Co8Pt3Fe (#10) by PET-OMat-S (machine-learned potential) => volume 12 Å³ per atom
ordered SrHf0.5Ti0.5O3 (#99) by MACE-MPA-0 (machine-learned potential) => volume 13 Å³ per atom
In3Pd2 (#164), -2% biaxial strain parallel to (10-10) by GGA-PBEsol => volume 19 Å³ per atom
Ni2Pd2Zr3P4 (#6) by MACE-MPA-0 (machine-learned potential) => volume 16 Å³ per atom
AuNb (#123) by LAK => volume 18 Å³ per atom
PbGeAs2 (I-42d), at 1 GPa by TM (remark: doubtful: it relaxed to a cell whose proportions differ from the given one's by over 8%) => volume 24 Å³ per atom
ordered Mo0.25W0.75S1.75Te0.25 (#156) by GFN1-xTB (tight binding) (remark: doubtful: it relaxed to a cell whose proportions differ from the given one's by over 8%) => volume 17 Å³ per atom
Al6Cu3Ir (#156) by PET-OMat-S (machine-learned potential) => volume 15 Å³ per atom
orthorhombic BaSi2 (Pnma), at 4 GPa by r²SCAN => volume 27 Å³ per atom; vs observed: BaSi2 (Pnma) at ambient pressure: volume = 29.03 Å³/atom (diffraction)
C7H4BrNS (#4) by r2SCAN+D3(BJ) => volume 13 Å³ per atom
ordered PbSe0.5Te0.5 (#8) by r2SCAN+rVV10 => volume 32 Å³ per atom
CuY3O (#127) by GGA-PBEsol => volume 20 Å³ per atom
HfS3 (#11) by HSE06+D3 => volume 21 Å³ per atom
Sn2Pb5Te7 (#71), ordered, space group Immm, 43% unlike pairs by GFN1-xTB (tight binding) => volume 29 Å³ per atom
ordered Mg0.75Cd0.25O (#166) by r²SCAN => volume 10 Å³ per atom
V2NbSi (#40), +0.5% biaxial strain parallel to (100) by r2SCAN+SOC => volume 14 Å³ per atom